half-Heusler ZrIrSb was studied in LDA, where its elastic constant C<sub>44</sub> equals 80.74 GPa, its ν<sub>VRH</sub> equals 0.306, its polycrystalline P-wave velocity equals 4.991 km/s, its v<sub>t</sub> (polycrystal) equals 2.638 km/s and its θ<sub>D</sub> from elastic constants equals 322.4 K. When ZrIrSb (F-43m) is measured, the longitudinal speed of sound is 4.479 km/s (polycrystal, 97% dense, 295 K, ultrasonic measurement), the transverse speed of sound is 2.486 km/s (polycrystal, 97% dense, 295 K, ultrasonic measurement) and the Debye temperature is 297 K (polycrystal, 97% dense, from elastic constants, from ultrasonic sound speeds).
Within PET-OMat-S (machine-learned potential), CsRbH2Br4 (I422) is found to have an elastic constant C<sub>44</sub> of 4.23 GPa, a ν<sub>VRH</sub> of 0.286, a polycrystalline P-wave velocity of 2.214 km/s, a v<sub>t</sub> (polycrystal) of 1.213 km/s and a θ<sub>D</sub> from elastic constants of 123.2 K.
Sr2Rh2GeSi (P4mm) was studied in PET-OMat-S (machine-learned potential), where its elastic constant C<sub>44</sub> equals 34.27 GPa, its ν<sub>VRH</sub> equals 0.221, its polycrystalline P-wave velocity equals 4.400 km/s, its v<sub>t</sub> (polycrystal) equals 2.635 km/s and its θ<sub>D</sub> from elastic constants equals 297.1 K.
Within GGA-PBEsol, tetragonal Cs<sub>2</sub>MoCl<sub>5</sub> (#123) (remark: not the ground state) is found to have an elastic constant C<sub>44</sub> of 7.34 GPa, a ν<sub>VRH</sub> of 0.242, a polycrystalline P-wave velocity of 2.712 km/s, a v<sub>t</sub> (polycrystal) of 1.582 km/s and a θ<sub>D</sub> from elastic constants of 162.6 K.
Within MACE-MPA-0 (machine-learned potential), Ti4AuAsN2 (P-6m2) is found to have an elastic constant C<sub>44</sub> of 68.78 GPa, a ν<sub>VRH</sub> of 0.314, a polycrystalline P-wave velocity of 5.866 km/s, a v<sub>t</sub> (polycrystal) of 3.057 km/s and a θ<sub>D</sub> from elastic constants of 429.9 K.
rhombohedral CsCd<sub>2</sub>BO<sub>3</sub>BrCl (#146) was studied in MACE-MPA-0 (machine-learned potential), where its elastic constant C<sub>44</sub> equals 0.63 GPa, its ν<sub>VRH</sub> equals 0.402, its polycrystalline P-wave velocity equals 2.697 km/s, its v<sub>t</sub> (polycrystal) equals 1.090 km/s and its θ<sub>D</sub> from elastic constants equals 119.7 K.
Within SevenNet-l3i5 (machine-learned potential), rhombohedral Cd<sub>2</sub>AlBiO<sub>6</sub> (#146) is found to have an elastic constant C<sub>44</sub> of 61.83 GPa, a ν<sub>VRH</sub> of 0.301, a polycrystalline P-wave velocity of 5.391 km/s, a v<sub>t</sub> (polycrystal) of 2.876 km/s and a θ<sub>D</sub> from elastic constants of 414.4 K.
Within PET-OMat-S (machine-learned potential), tetragonal SrCoZn<sub>6</sub> (#123) is found to have an elastic constant C<sub>44</sub> of 8.45 GPa, a ν<sub>VRH</sub> of 0.395, a polycrystalline P-wave velocity of 3.551 km/s, a v<sub>t</sub> (polycrystal) of 1.479 km/s and a θ<sub>D</sub> from elastic constants of 188.0 K.